First-principles data

According to DFT-PBEsol, Hg4PbS5 in Imm2 has an atomic volume of 26.9 Å³/atom.

At the r2SCAN+rVV10 level, Ni6VTiSc4 in C2/m (under an applied pressure of 10 GPa) shows an atomic volume of 13.7 Å³/atom.

At the vdW-DF3-opt1 level, Mg2As2S4BrCl in Cm shows an atomic volume of 21.2 Å³/atom.

At the PET-OMAD-S (machine-learned potential) level, double perovskite ScBa2SbO6 (biaxial ε∥ = +0.75%, (001) plane) shows an atomic volume of 13.9 Å³/atom.

According to PET-MAD-S 1.6 (machine-learned potential), NbTa3As4P4 in P1 has an atomic volume of 17.1 Å³/atom.

According to DFT-r2SCAN, cadmium carbodiimide (CdCN2) in R-3m (uniaxially strained by +0.75% along [1-100]) has an atomic volume of 13.4 Å³/atom. Measurements on unstrained CdCN2 (R-3m) find a volume of 13.10 Å³/atom (diffraction).

At the DFT-PBEsol level, FeMn2Si in P4/mmm shows an atomic volume of 10.6 Å³/atom.

According to DFT-r2SCAN, CdRb2F4 in I4/mmm (biaxial ε∥ = +1.6%, (001) plane) has an atomic volume of 19.7 Å³/atom.